Compound; Space group; Case; Method; Remark; Result; expt.
MnGe; No. 198; -; DFT-r2SCAN; -; magnetic moment per atom 1.26 Bohr magnetons per atom; saturation moment per atom 1 μB (cubic B20 (FeSi type), ceramic, high-field magnetisation)
K2TaSnO6; No. 225; indium atom occupying a tin lattice site (In_Sn), site fraction 1/4; vdW-DF-cx; -; electronic DOS in a window of about ±0.4 eV centered on the Fermi energy 0.601 states/eV per atom; -
Sc8Sn3Bi; No. 107; -; GAM; doubtful: it includes the strain energy of another functional's geometry; ΔH_mix relative to Sc2Sn (P4/nmm) and Sc2Bi (P4/nmm) -8.080 meV atom⁻¹; -
MnAl; No. 221; platinum atom occupying an aluminum lattice site (Pt_Al), site fraction 1/16; DFT-HSE06; -; "electronic DOS in a window of about ±0.4 eV centered on the Fermi energy 0.326 states/eV per atom; near-EF spin polarization -47.44 %; total spin magnetic moment of the cell 59.16 μ_B; largest atomic spin magnetic moment 3.894 μ_B"; -